ordered Ga0.75Al0.25N (11-20) surface [P3m1], d_slab = 4.7 Å / PBE0@PBE / calculated direct gap E_g,dir 3.428 eV [lab value: Ga0.75Al0.25N (alloy, P63mc): band gap 3.95 eV (film, 106 nm, 300 K, spectroscopic ellipsometry)]
IrNi2Au [Pmmm] / DFT-PBE / bulk elastic modulus 195 GPa